formula, symmetry, case, theory, remark, result, lab value
Al₆PAs₃Sb₂, No. 8, -, DFT-PBE, -, shortest Sb–neighbor distance in the first coordination shell 2.632 angstrom; first-shell Sb bond distance (max.) 2.682 angstrom, -
Lu₂NiSiS₆, No. 123, -, MACE-MPA-0 (machine-learned potential), -, E_form -0.76 eV per atom, -
Zn₃In₂Si₃N₈, No. 6, -, DFT (LDA), -, calculated E_gap 0.78 eV, -
1T-TiSe2, P-3m1, at 2 GPa, DFT-PBE, -, density of states N(E) averaged over approximately EF ± 0.2 eV 0.309 states/eV per atom; mean Fermi velocity ⟨vF⟩ 4.490 10⁵ m/s, -
zinc blende CdS, -, +3% [001] uniaxial strain, DFT-PBEsol, -, calculated density 4.816 g/cm^3; average nearest-neighbor distance 2.530 angstrom; shortest Cd–neighbor distance in the first coordination shell 2.530 angstrom; first-shell Cd bond distance (max.) 2.530 angstrom; average Poisson strain -1.265 %, "unstrained CdS (cubic, F-43m): density = 4.82 g/cm³"
MnFeCo₃Ni₃, No. 115, -, DFT-PBEsol, -, V/N 10.6 Å3/atom, -
RuRh, No. 166, -, DFT (LDA), doubtful: it includes the strain energy of another functional's geometry, ΔE (vs. P2/m phase) 51.92 meV per atom, -
WMoS₂Se₂, No. 8, +3.6% [001] uniaxial strain, HSE03, -, calculated Eg (direct) 1.778 eV, "WMoS2Se2 (alloy, P63/mmc): optical gap = 1.74 eV (nanostructure, UV-Vis absorbance)"
In₅Al₂PAs₆, No. 44, -, DFT-PBEsol, doubtful: the gap is so narrow that the bands may be inverted, conduction-band effective mass 0.02 m_0, -
zinc blende GaN, -, pressure: 3 GPa, DFT-PBE, -, direction-averaged optical dielectric constant 6.005, "GaN (zinc blende, F-43m) at ambient pressure: electronic permittivity = 5.35 (single crystal, 300 K)"
Mg₃CdZn₄O₈, No. 6, pressure: 12 GPa, HSE06@PBE, -, calculated E_gap 3.27 eV, -
wurtzite MgTe, P63mc, started as Cmc21, DFT-PBE, without LO-TO splitting, maximum zone-center phonon frequency (no LO-TO splitting) 255 cm⁻¹, -
Eu2Pd5Sn4, Cmce, -, PBE+U, -, net magnetization 1.30 μB/atom, -
Ge₂SnSe₂Te, No. 139, -, MACE-MPA-0 (machine-learned potential), -, E_form -0.19 eV per atom, -
Cd₄HgTe₅, No. 82, under biaxial strain of +1% in the (001) plane, DFT-PBEsol, -, V/N 34.4 Å3/atom, -
Na₃SbO₄, No. 218, under biaxial strain of -1% in the (111) plane, PW91, -, calculated E_gap 2.17 eV, -
Al₄P₂AsSb, No. 111, -, DFT-PBE, -, "speed of sound (shear waves, polycrystal) 3.500 km/s; Debye characteristic temperature from elastic data 403.3 K", -
Y₂Al₃N₅, No. 71, -, PET-MAD-S 1.6 (machine-learned potential), without LO-TO splitting, maximum zone-center phonon frequency (no LO-TO splitting) 775 cm⁻¹, -
W₃MoS₈, No. 187, "biaxially strained by +2.4% in the (0001) plane, cell otherwise fixed", PBE+D3(BJ), -, hole effective mass mh* harmonically averaged over directions 0.619 m_0; energy relative to the unstrained structure 17.45 meV per atom; average of the two in-plane principal stresses (tension taken as positive) 6.580 GPa, -
PrBi2O4I, P4/mmm, at 4 GPa, PET-OMat-S (machine-learned potential), -, V/N 18.6 Å3/atom, PrBi2O4I (P4/mmm) at ambient pressure: volume = 18.94 Å³/atom (diffraction)
SiGe, R-3m, -1% uniaxial strain along [11-20], PET-OMat-S (machine-learned potential), -, energy relative to the unstrained structure 0.983 meV per atom; uniaxial stress (tension positive) -1.395 GPa, -
Pb₃S₂Se, No. 139, under biaxial strain of +2.4% in the (001) plane, DFT-PBE, without LO-TO splitting, maximum zone-center phonon frequency (no LO-TO splitting) 189 cm⁻¹, -
V2NbN3, P-6, +1.5% biaxial strain in the (0001) plane, DFT (LDA), -, density of states N(E) averaged over approximately EF ± 0.2 eV 0.263 states/eV per atom; energy relative to the unstrained structure 9.293 meV per atom; average of the two in-plane principal stresses (tension taken as positive) 10.41 GPa, -
Li₂ZnSnS₄, No. 31, -, HSE06@PBE, -, calculated E_gap 2.84 eV, Li2ZnSnS4 (phase not stated): band gap = 2.87 eV